First-principles data

Boltzmann equation in PBEsol run on rock-salt strontium oxide, temperature: 300 finished: PBEsol-BTE ⟨κ_lat⟩ at room temperature = 11.51 W/(m K), lowest directional κL at room temperature from the PBEsol phonon Boltzmann transport equation = 11.51 W/(m K), max/min anisotropy ratio of κ_lat at room temperature from Boltzmann transport calculations using the PBEsol functional = 1.00, mean relative phonon linewidth at room temperature (BTE, PBEsol) = 3.27 %, interband tunnelling share of κ_lat at room temperature (Boltzmann equation, PBEsol functional) = 1.04 %; vs lab value: thermal conductivity 10 W/(m K) (300 K)
GGA-PBEsol run on CaAuGa (space group Pnma) finished: total magnetic moment per atom = 0.00 Bohr magnetons per atom
r²SCAN run on LaNi5Si2 (space group Immm) finished: mass density = 7.32 g cm⁻³, energy relative to competing phases = 59 meV/atom, energy of cohesion = 5.08 eV per atom, DOS at EF = 0.51 per eV per atom
r²SCAN run on Zr₂CAs (space group P6₃/mmc) finished: total magnetic moment per atom = 0.00 Bohr magnetons per atom
r²SCAN run on Sc₄MgIn₃ (space group I4/mmm) finished: mass density = 5.09 g cm⁻³, energy relative to competing phases = 16 meV/atom, energy of cohesion = 3.58 eV per atom, DOS at EF = 0.54 per eV per atom
Boltzmann equation in the hybrid HSE06 run on corundum-type Mg₄Ta₂O₉ finished: ratio of coherences' conductivity κC to total lattice thermal conductivity at room temperature (Boltzmann equation, HSE06) = 7.66 %, highest-to-lowest directional ratio of lattice thermal conductivity κl at room temperature obtained by solving the BTE with HSE06 = 1.14, κL along the lowest-κ direction at room temperature (HSE06, BTE) = 6.86 W/(m K), HSE06-BTE average phonon linewidth normalized by frequency at room temperature = 1.73 %, direction-averaged lattice thermal conductivity κ_lat at room temperature from the HSE06 phonon BTE = 7.19 W/(m K), directionally averaged HSE06 κL at room temperature with 20 nm grains = 2.58 W/(m K)
Boltzmann equation in r2SCAN+rVV10 run on ordered Mg₀.₅Cd₀.₅Te₀.₅S₀.₅ (space group P3m1) finished: relative coherence contribution to the lattice thermal conductivity at room temperature (BTE, r2SCAN) = 1.04 %, ratio of maximum to minimum directional lattice thermal conductivity at room temperature from the Boltzmann transport equation with the r2SCAN functional = 1.60, 300 K lattice thermal conductivity (LTC) in the lowest-κ direction from r2SCAN Boltzmann transport calculations = 4.95 W/(m K), ⟨Γ/ω⟩ (phonon BTE, r2SCAN, 300 K) = 1.42 %, isotropically averaged lattice contribution to the thermal conductivity at room temperature (vdW-corrected r2SCAN) = 6.94 W/(m K)
r²SCAN run on Sc₃Se (space group Cmcm) finished: mass density = 4.17 g cm⁻³, energy relative to competing phases = 26 meV/atom, energy of cohesion = 4.54 eV per atom, DOS at EF = 0.68 per eV per atom